Calculated properties

Calculations on NbSn<sub>2</sub>PtS<sub>8</sub> (P2/m) with vdW-DF2 yield a calculated band gap of 0.00 eV.
With DFT-HSE06, we obtain for Sc<sub>2</sub>SSe<sub>2</sub> (Immm) a calculated band gap of 1.24 eV.
With B3PW91, we obtain for NaLu2NbO6 (R3) (R3 order with 12% unlike pairs) a calculated band gap of 2.93 eV.
With DFT-HSE06, we obtain for TaW<sub>4</sub>Cr<sub>4</sub> (I4/mmm) (under 12 GPa pressure) a calculated band gap of 0.00 eV.
With DFT-PBEsol, we obtain for RbCuWO<sub>4</sub> (I-4) ((001) in-plane biaxial strain of +3%, no out-of-plane cell relaxation) a calculated band gap of 1.53 eV.
Calculations on Zr<sub>5</sub>Ru<sub>4</sub>In (P4/mmm) (uniaxial strain ε = -2.4% along [100]) with mBEEF yield a calculated band gap of 0.00 eV.
With PBEsol+DMFT, we obtain for MnIrCoAl (P4<sub>2</sub>/mmc) a calculated band gap of 0.00 eV.
Calculations on Ag<sub>2</sub>GeS<sub>3</sub> (Cmc2<sub>1</sub>) (biaxial ε<sub>∥</sub> = +0.8%, (100) plane) with GW (G0W0 from r2SCAN) yield a calculated band gap of 1.61 eV. When Ag2GeS3 (Cmc21) is measured, the optical gap is 2.04 eV (extrapolated as for an indirect gap, at an unstated temperature, by diffuse reflectance, on a polycrystalline sample).
Calculations on Ag<sub>2</sub>SnS<sub>2</sub>Te (Cmc2<sub>1</sub>) (uniaxial strain ε = +1% along [100]) with SCAN0 yield a calculated band gap of 1.99 eV.
Calculations on Fr<sub>3</sub>YLu<sub>2</sub>S<sub>6</sub> (C2/m) with DD-r2SCANH yield a calculated band gap of 3.71 eV.
With MS-B86bl, we obtain for ordered Sr<sub>0.5</sub>Ca<sub>0.5</sub>Ni<sub>4</sub>Sn<sub>2</sub> (I422) (biaxial ε<sub>∥</sub> = +1.6%, (110) plane) a calculated band gap of 0.00 eV.
With DD-r2SCANH, we obtain for Li<sub>2</sub>TeF<sub>6</sub> (P-31c) a calculated band gap of 6.85 eV.
With DFT-HSE06, we obtain for K<sub>2</sub>NaTa<sub>3</sub>O<sub>9</sub> (P-3m1) a calculated band gap of 3.57 eV.
Calculations on Mg<sub>2</sub>Sc<sub>3</sub>MnS<sub>8</sub> (R-3m) with HSE12 yield a calculated band gap of 0.00 eV.
With MS-B86bl, we obtain for TaPt2S2Se4 (P3m1) (-1% uniaxial strain along [11-20]) a calculated band gap of 0.00 eV.
With HISS, we obtain for scheelite-type CaMoO4 (I41/a) a calculated band gap of 5.37 eV. When CaMoO4 (I41/a) is measured, the band gap is 4.5 eV (tetragonal scheelite, single crystal, optical absorption).